DFT results

In the lab, unstrained BaTiO3 (R3m) shows a volume of 12.84 Å³/atom (diffraction). Calculations on rhombohedral barium titanate (+1.5% uniaxial deformation along [0001]) with SevenNet-0 (machine-learned potential) yield a cell volume per atom of 13.7 Å^3/atom.
As measured, Ge (Fd-3m) has a volume of 22.64 Å³/atom (298 K, diffraction). Calculations on 4H-germanium with PBEsol yield a cell volume per atom of 22.8 Å^3/atom.
With HSE06@PBE, we obtain for InGa3Se3S (space group P3m1) (-0.8% biaxial strain in the (0001) plane) a calculated energy band gap of 1.60 eV.
Calculations on AuCuI2 (space group R3m) with PBEsol yield a stiffness matrix element C33 of 72.05 GPa, a stiffness matrix element C44 of 9.04 GPa, a Poisson's ratio (Hill) of 0.402, a longitudinal acoustic velocity (polycrystalline average) of 2.819 km s⁻¹, a polycrystalline shear wave velocity of 1.142 km s⁻¹ and a Debye temperature from elastic wave velocities of 124.3 K.
Calculations on ordered AlP0.8As0.2 (space group I-4) with GFN1-xTB (tight binding) yield a Hill shear modulus of 36.47 GPa, an isotropic Young's modulus in the Voigt–Reuss–Hill (VRH) scheme of 93.14 GPa, a stiffness matrix element C11 of 109.9 GPa, a stiffness matrix element C12 of 45.24 GPa, a stiffness matrix element C13 of 53.64 GPa and a stiffness matrix element C33 of 102.0 GPa.
With PBE, we obtain for CuAu-type In0.5Ga0.5P (under biaxial strain of +1% in the (001) plane) a strain energy per atom of 1.422 meV per atom and an average in-plane stress (tensile positive) of 1.004 GPa.
Calculations on Y2Sc2InN5 (space group P1) (ordered P1 structure with 63% unlike-atom pairs) with PBEsol yield a cell volume per atom of 12.7 Å^3/atom.
With PET-OMat-S (machine-learned potential), we obtain for CaMnCo10 (space group P6/mmm) a cell volume per atom of 13.2 Å^3/atom.